## MoN [#194]
r²SCAN results
atomic volume: 10 Å³ per atom
experimental value: MoN (P63mc): volume 10.01 Å³/atom (diffraction)